Calculated properties

Task: estimate the DFT (PBEsol) result for Sr2Mg2AgAu3Zn2 (C2).
Answer: E$_{f}$ -0.44 eV per atom

Task: estimate the DFT-LDA result for AgAl$_{6}$CuPt$_{2}$ (P3m1).
Answer: calculated electronic band gap 0.00 eV

Q: What does HSE06 hybrid DFT give for Hf$_{5}$N$_{8}$Sc$_{2}$Zr (I4/mmm)?
A: The calculated electronic band gap is 0.00 eV.

Q: What does PET-OMAD-S (machine-learned potential) give for MgGa2SSe3 (P1) (+2% uniaxial strain along [001])?
A: The strain energy E$_{s}$ is 1.573 meV/atom and the σ$_{uniaxial}$ (tensile > 0) is 1.053 GPa.

Task: estimate the AM05 result for CGa$_{2}$Mo$_{2}$ (P6$_{3}$/mmc).
Answer: electronic density of states near the Fermi level (within about 0.2 eV) 0.413 states/eV per atom

Q: What does HSE12s give for Br$_{12}$OsS$_{2}$ (C2/m) (at the lattice parameters of OsSe$_{2}$Br$_{12}$)?
A: The calculated electronic band gap is 1.47 eV.

Q: What does DFT (PBEsol) give for BiIn$_{2}$LaO$_{6}$ (Pmn2$_{1}$) (ε$_{biax}$ = -0.5% in the (010) plane)?
A: The lattice parameter a is 8.124 angstrom, the b lattice parameter is 6.034 angstrom, the c-axis lattice parameter is 5.602 angstrom, the density ρ is 8.146 g/cm^3, the nearest-neighbor distance averaged over all atoms is 2.183 angstrom and the shortest O–neighbor distance in the first coordination shell is 2.133 angstrom.

Q: What does r²SCAN+D3(BJ) give for P (R-3m) (+2.4% uniaxial deformation along [0001], cell otherwise fixed)?
A: The calculated electronic band gap is 2.66 eV.
Experiment gives unstrained P (orthorhombic black phosphorus (A17), Cmce) a band gap of 0.35 eV.

Q: What does HSE06 hybrid DFT give for Bi$_{6}$GeSe$_{2}$Te$_{3}$ (C2/m)?
A: The calculated electronic band gap is 0.00 eV.

Q: What does B3PW91 give for C2H12In2N2 (P21/c)?
A: The calculated electronic band gap is 5.59 eV.

Task: estimate the rVV10 result for C$_{4}$Cl$_{4}$S$_{3}$ (P-1) (pressurized to 1.5 GPa).
Answer: harmonic mean of the directional hole effective masses 3.214 m0

Task: estimate the PBEsol+DMFT result for Al$_{3}$Fe$_{2}$ (P-3m1) (at the lattice parameters of Fe$_{2}$Ga$_{3}$).
Answer: maximum dynamically screened moment of a d shell in the paramagnetic state 0.821 μ_B, max. instantaneous d moment 1.854 μ_B and quasiparticle mass enhancement 1.993

Q: What does MS-PBEl give for AgAuO$_{4}$Sr$_{2}$ (C2/m)?
A: The harmonic mean of the directional hole effective masses is 0.816 m0.

Task: estimate the r2SCAN meta-GGA result for AlCuS$_{2}$ (Pmn2$_{1}$).
Answer: density ρ 3.472 g/cm^3 and nearest-neighbor distance averaged over all atoms 2.220 angstrom
As measured, AlCuS2 (chalcopyrite, I-42d) has a density of 3.47 g/cm³.

Q: What does rev-vdW-DF2 give for AsITe (Cm) (Pm ordering, 50% unlike pairs)?
A: The volume is 31.7 A^3/atom.

Q: What does DFT-LDA give for MnMo$_{2}$S$_{2}$Se$_{4}$ (P3m1) (remark: not the ground state)?
A: The electronic density of states near the Fermi level (within about 0.2 eV) is 0.297 states/eV per atom, the spin polarisation near the Fermi level is 56.98 % and the highest spin moment of any atom is 1.411 μ_B.

Task: estimate the SCAN+rVV10 result for NbS (P-6m2) (-0.75% axial strain in the [1-100] direction).
Answer: electronic density of states near the Fermi level (within about 0.2 eV) 0.587 states/eV per atom, average Fermi velocity 6.010 10⁵ m/s, strain energy E$_{s}$ 0.723 meV/atom and σ$_{uniaxial}$ (tensile > 0) -1.842 GPa

Task: estimate the DFT (PBEsol) result for N$_{3}$ScTi$_{2}$ (P-3m1).
Answer: E$_{f}$ -1.99 eV per atom

Q: What does DFT (PBEsol) give for LaRu$_{2}$Si (Cmcm) (pressurized to 4 GPa)?
A: The calculated electronic band gap is 0.00 eV.

Q: What does DFT (PBEsol) give for TaNb2TiCo8 (P3m1)?
A: The volume is 12.1 A^3/atom.

Q: What does optPBE-vdW give for Ti2RhCu3Al2 (P3m1)?
A: The electronic density of states near the Fermi level (within about 0.2 eV) is 0.633 states/eV per atom.

Task: estimate the DFT-LDA result for Mn$_{2}$S$_{6}$Ti (C2/m) (pressurized to 1 GPa).
Answer: calculated electronic band gap 0.00 eV

Task: estimate the r2SCAN meta-GGA result for NiAs-type ScTe (P6$_{3}$/mmc) (ε$_{biax}$ = -1% in the (10-10) plane).
Answer: volume 25.5 A^3/atom

Task: estimate the r²SCAN+rVV10 result for MnBr2 (C2/m).
Answer: harmonic mean of the directional hole effective masses 1.010 m0 and highest spin moment of any atom 4.594 μ_B
Experiment gives MnBr2 (trigonal, P-3m1) an ordered moment of 5 μB (for Mn, 1.35 K).